DFT results

trigonal Ga2AlSbN2As2 [P3m1, trigonal] by RPBE+D3 -> calculated energy band gap 0.00 eV
orthorhombic HfSnSi2O8 [Pmmm, orthorhombic] by PBE0@PBE -> calculated energy band gap 4.70 eV
PtSe2 [P63/mmc] by vdW-DF-cx -> calculated energy band gap 0.00 eV; vs experimental value: PtSe2 (1T, P-3m1): band gap 0.62 eV (film, bilayer, scanning tunneling spectroscopy)
Mo2SSe3 [P3m1] by GW (G0W0@PBE) -> calculated energy band gap 0.98 eV
WMoO6 [P21], +0.8% biaxial strain in the (001) plane by PBE0@PBE -> calculated energy band gap 3.46 eV
tetragonal Ba3ZrTi2O9 [P4/mmm, tetragonal], +1.5% biaxial strain in the (100) plane by HSE03 -> calculated energy band gap 2.96 eV
LiScS2 [R-3m] by HSE06 -> calculated energy band gap 2.42 eV
ZrAsBr, sheet, +1.2% uniaxial strain in its plane, at right angles to a shortest lattice vector by PBE0@PBE -> calculated energy band gap 3.00 eV
rhombohedral InBAsSb [R3m, rhombohedral] by PBEsol+D3(BJ) (remark: doubtful: the gap is so narrow that the bands may be crossed or inverted) -> calculated energy band gap 0.13 eV
tetragonal cupric oxide [P42/mmc, tetragonal], +3% biaxial strain in the (100) plane by PBE+D2 -> calculated energy band gap 0.00 eV
MgCuPI [Pmm2] by r2SCAN -> calculated energy band gap 0.00 eV
rhombohedral Si7C3Ge4 [R3m, rhombohedral], -2% biaxial strain in the (0001) plane by PBE -> calculated energy band gap 0.00 eV
rhombohedral thallium bismuth sulfide [R-3m, rhombohedral] by revPBE -> calculated energy band gap 0.67 eV; vs experimental value: band gap 0.4 eV
monoclinic titanium orthosilicate [P2, monoclinic], +4.5% shear strain between [100] and [001] by WC -> calculated energy band gap 3.98 eV
rhombohedral strontium stannate [R-3, rhombohedral], -3% uniaxial strain along [0001] by HSE06@PBE -> calculated energy band gap 4.43 eV; vs experimental value: unstrained SrSnO3 (orthorhombic, Pnma): optical gap 3.88 eV (powder, UV-Vis reflectance)
InGaO3 [I4/mcm], at 2.5 GPa by HSE06@PBE -> calculated energy band gap 1.86 eV; vs experimental value: InGaO3 (β-Ga2O3 type, C2/m) at ambient pressure: band gap 3.3 eV (approximate)
tetragonal ordered Mg0.5Cd0.5Te [P-4m2, tetragonal] by PBE+D3(BJ) -> calculated energy band gap 1.56 eV
orthorhombic Sc2GaAlN4 [Pmm2, orthorhombic] by HSE06 -> calculated energy band gap 2.53 eV
NaIO2F2 [Cmcm], +1.2% biaxial strain in the (010) plane by HSE06@PBE -> calculated energy band gap 5.79 eV
rhombohedral ordered Mg0.5Zn0.5O [R-3m, rhombohedral], +1% biaxial strain in the (0001) plane by revPBE+D3(BJ) -> calculated energy band gap 2.60 eV; vs experimental value: Mg0.5Zn0.5O (alloy, P63mc): band gap 4.5 eV (film)
trigonal ordered Cd0.5Zn0.5O [P3m1, trigonal], -1% biaxial strain in the (0001) plane by HSE06 -> calculated energy band gap 1.45 eV
rhombohedral CdZnSSe [R3m, rhombohedral], on the lattice of HgZnSSe by PBE -> calculated energy band gap 0.99 eV; vs experimental value: Cd0.5Zn0.5S0.5Se0.5 (wurtzite, P63mc): band gap 2.45 eV (film, 300 K, optical transmission)
orthorhombic aluminum oxyiodide [Pmmn, orthorhombic] by LDA -> calculated energy band gap 1.98 eV
Na2Mn2AsSb [P4mm] by TPSS -> calculated energy band gap 0.24 eV
trigonal TaV2MoCN3 [P3m1, trigonal], +2.4% biaxial strain in the (0001) plane by PBE -> calculated energy band gap 0.00 eV
monoclinic In2Al5PAs6 [Cm, monoclinic], +5.4% shear strain between [100] and [010] by HSE06@PBE -> calculated energy band gap 1.76 eV
antiperovskite Fe3PdN, -1.5% biaxial strain in the (001) plane by TPSS -> calculated energy band gap 0.00 eV
monoclinic Mg2CdHgTe4 [Cm, monoclinic], +1.5% biaxial strain in the (001) plane by HSE06@PBE -> calculated energy band gap 1.66 eV
tetragonal PbCdTe2 [P4/mmm, tetragonal] by MS2 -> calculated energy band gap 0.00 eV
trigonal ordered Sn0.2Si0.8C [P3m1, trigonal], +3% uniaxial strain along [1-100] by HSE06@PBE -> calculated energy band gap 1.71 eV
hexagonal ordered W0.8Mo0.2N [P-6m2, hexagonal], +1.6% biaxial strain in the (0001) plane by PBEsol -> calculated energy band gap 0.00 eV
monoclinic HfTi2O6 [C2, monoclinic] by rev-vdW-DF2 -> calculated energy band gap 3.69 eV